DFT results

| crystal | symmetry | functional | volume per atom [Å³/atom] | lab value |
|---|---|---|---|---|
| Sc2TeS | R3m | r2SCAN meta-GGA | 21.1 | - |
| ScAlO3 perovskite | Pnma | r2SCAN meta-GGA | 9.3 | volume = 9.30 Å³/atom (293 K, diffraction) |
| Ti3Ni2Zn3 | P4/mmm | r2SCAN meta-GGA | 14.1 | - |
| MoCoP | Pnma | r2SCAN meta-GGA | 11.9 | - |
| rock-salt SrO | Fm-3m | r2SCAN meta-GGA | 17.2 | volume = 17.01 Å³/atom (diffraction) |
| ZrGeSb | P4/nmm | r2SCAN+rVV10 | 21.0 | - |
| Hf5Si3 | P6_3/mcm | r2SCAN meta-GGA | 18.3 | - |
| TiW7 | P4/mmm | r2SCAN meta-GGA | 15.8 | - |
| Zr6ZnTl | Pm-3 | r2SCAN meta-GGA | 21.6 | - |
| Sc4In2O | I4/mmm | r2SCAN meta-GGA | 20.5 | - |
| Ti2GaGe3 | C222 | r2SCAN meta-GGA | 15.9 | - |
| Sc5O2 | C2/m | r2SCAN meta-GGA | 17.0 | - |
| BaCdO2 | Pnma | r2SCAN+rVV10 | 16.7 | volume = 16.86 Å³/atom (diffraction) |
| ScIr3B | Pm-3m | r2SCAN meta-GGA | 14.0 | volume = 12.79 Å³/atom (diffraction) |
| Rh5Ir3 | P4/mmm | r2SCAN meta-GGA | 13.9 | - |
| ZnBe2Se3 | Cc | r2SCAN meta-GGA | 18.9 | - |
| V3GaC | Cmcm | r2SCAN meta-GGA | 12.0 | - |
| SrCaAl4 | F-43m | r2SCAN meta-GGA | 22.4 | - |
| ZrPdAu2 | Pmmn | r2SCAN meta-GGA | 17.5 | - |
| Ca2(O2)F2 | C2/m | r2SCAN+rVV10 | 12.9 | - |
| Sc2O | I4_1/amd | r2SCAN meta-GGA | 15.5 | - |
| LiCo3Ga4 | Pmmm | r2SCAN meta-GGA | 12.1 | - |
| Sc2C | P-3m1 | r2SCAN meta-GGA | 18.1 | - |
| La2Ir2Si | C2/c | r2SCAN meta-GGA | 21.7 | - |
| BeCdSn2P4 | I-4 | r2SCAN meta-GGA | 22.6 | - |
| Fe5Ni | Cmmm | r2SCAN meta-GGA | 11.6 | - |
| Mn3Fe3Ga2 | Pmmm | r2SCAN meta-GGA | 13.1 | - |
| SnGe3 | P-4m2 | r2SCAN meta-GGA | 25.8 | - |
| Sr3Lu4O9 | R32 | r2SCAN meta-GGA | 15.3 | - |
| ZrOsGe | P-62m | r2SCAN meta-GGA | 16.6 | - |
| YRh6Si4 | P-6m2 | r2SCAN meta-GGA | 14.4 | - |
| BaCuScS3 | Cmcm | r2SCAN meta-GGA | 21.4 | - |